DFT results

Crystal	Space group	System	Theory	Remark	Result	observed
HfPtPd2(100) surface	No. 139	9.9 Å slab	hybrid DFT (HSE06)	-	electronic DOS in a window of about ±0.2 eV centered on the Fermi energy 0.248 states/eV per atom	-
Ge3C2(110) surface	No. 44	4.9 Å slab	DFT-LDA	-	calculated E_g 0.00 eV	-
Cs2AuH5	I4mm	(100) surface, 15.5 Å film	HSEsol	doubtful: it includes the strain energy of another functional's geometry	γ_surf 0.15 J m-2	-
Hf2CoAu	No. 11	-	SevenNet-l3i5 (machine-learned potential)	-	formation energy from the elements -0.43 eV/atom	-
Li4Ba3Bi4	C2/m	-	r2SCAN+SOC	-	electronic DOS in a window of about ±0.4 eV centered on the Fermi energy 0.140 states/eV per atom	-
SrZrGeO5	No. 15	point defect Li(i)^0, vs. pure elements, 32 atoms/cell	DFT (r2SCAN)	-	defect formation energy 0.90 eV	-
LiCO2	No. 14	-	hybrid DFT (HSE06)	-	calculated maximum bandgap in the neighbourhood of the Fermi energy 5.678 eV; calculated E_gap (HOMO-LUMO) 5.678 eV	-
MgPt2Ga	No. 194	point defect Pt(i)^0, vs. pure elements, 32 atoms/cell	DFT (PBEsol)	-	defect formation energy -0.93 eV	-
rhombohedral graphite (C)	-	point defect Se(C), 1 out of 50	r2SCAN+rVV10	doubtful: the k-mesh, or the interpolation on it, may be too coarse	lattice volume change on a per-atom basis 6.813 %	-
Cd3Hg3Zn2Se8	Cmm2	Sb substituting for Se (next to 2 Cd, 1 Hg and 1 Zn), 1 in 16	DFT (r2SCAN)	-	lattice constant a 8.478 angstrom; b-axis length 8.543 angstrom; cell parameter along the c axis 12.25 angstrom; average bond length at the dopant site (4 nearest neighbors) 2.708 angstrom; lattice volume change on a per-atom basis 1.107 %	-
SrAg6In4	No. 143	point defect Tl(In) (11-fold site), 1 out of 12	AM05	doubtful: it includes the strain energy of another functional's geometry	substitution energy E_sub 0.37 eV	-
CsTlTeSe2	C2/m	(010) surface, 8.1 Å film	DFT (PBEsol)	-	γ_surf 0.24 J m-2	-
monoclinic Y2O3	C2/m	Ge substituting for O (site 3 of 5), 1 in 27	DFT (r2SCAN)	-	total magnetic moment per cell 2 μ_B; largest local spin magnetic moment μ_spin 0.753 μ_B	-
Mg2HgZn2Se5	I-4m2	-	DFT-LDA	-	calculated maximum bandgap in the neighbourhood of the Fermi energy 0.738 eV; calculated E_gap (HOMO-LUMO) 0.738 eV	-
ordered InP0.25As0.75(100) surface	No. 31	10.7 Å slab	DFT (PBEsol)	-	CBM depth below vacuum 4.18 eV	-
Nb3Ru5Co2Ag2	No. 6	-	PBEsol+DMFT	-	largest paramagnetic-state d-shell local moment at long times 0.441 μ_B; max. d-shell μ_inst 1.732 μ_B	-
La14YAl	No. 123	point defect V(La)^0 (site 3 of 5), vs. pure elements, 32 atoms/cell	hybrid DFT (HSE06)	doubtful: it includes the strain energy of another functional's geometry	defect formation energy 1.33 eV	-
TaWCN(11-20) surface	No. 187	7.3 Å slab	DFT (r2SCAN)	-	calculated E_g 0.00 eV	-
KGaPo2(100) surface	No. 140	8.7 Å slab	DFT (r2SCAN)	-	γ_surf 0.20 J m-2	-
LaCu4Ga6	No. 187	point defect V(Ga)^0 (12-fold site), vs. pure elements, 33 atoms/cell	DFT (PBEsol)	-	defect formation energy 0.88 eV	-
AgAuTe	C2/m	(001) surface, 22.2 Å film	DFT (PBEsol)	-	average nearest-neighbour interatomic distance 2.676 angstrom; film thickness t from the outermost nuclear positions 20.65 angstrom; minimum interatomic distance 2.632 angstrom	-
K3TeH	No. 221	-	hybrid DFT (HSE06)	-	calculated maximum bandgap in the neighbourhood of the Fermi energy 3.862 eV; calculated E_gap (HOMO-LUMO) 3.862 eV	-
NbS	No. 156	point defect Cd(Nb), 1 out of 18	DFT-LDA	-	electronic DOS in a window of about ±0.4 eV centered on the Fermi energy 0.616 states/eV per atom	-
Ti6In2N	No. 164	-	PET-OMat-S (machine-learned potential)	-	formation energy from the elements -0.59 eV/atom	-
Mo3VS6Se2	No. 187	-	PBEsol+DMFT	-	largest paramagnetic-state d-shell local moment at long times 0.516 μ_B; max. d-shell μ_inst 1.847 μ_B	-
Rh6NiPt	No. 65	-	PBEsol+DMFT	-	largest paramagnetic-state d-shell local moment at long times 0.328 μ_B; max. d-shell μ_inst 1.317 μ_B; QP mass enhancement 1.387	-
TaW6	No. 148	-	BEEF-vdW	-	electronic DOS in a window of about ±0.2 eV centered on the Fermi energy 0.375 states/eV per atom	-
LaInF6	Fm-3m	O substituting for F, 1 in 24	SevenNet-l3i5+D3(BJ) (machine-learned potential)	-	substitution energy E_sub 3.79 eV	-
YSc2Hf3N6	No. 12	point defect V(Sc)^0, periodic cell with 36 atoms	DFT (r2SCAN)	-	mean outward displacement of first-shell atoms from the defect site 0.126 angstrom; maximum atomic displacement in the host lattice 0.138 angstrom	-
Ga6N4PAs	No. 156	point defect Ga(i)^0, vs. pure elements, 36 atoms/cell	DFT-LDA	doubtful: it includes the strain energy of another functional's geometry	defect formation energy 1.60 eV	-
Na2TiTeO6(11-20) surface	No. 148	10.8 Å slab	r2SCAN+D3(BJ)-ATM	-	γ_surf 1.34 J m-2	-
ε-InSe	-	point defect Pd(Se) (site 1 of 2), 1 out of 16	hybrid DFT (HSE06)	-	calculated maximum bandgap in the neighbourhood of the Fermi energy 1.295 eV; calculated E_gap (HOMO-LUMO) 1.295 eV	undoped InSe (P-6m2): band gap = 1.31 eV (4 K, near-band-edge photoluminescence peak)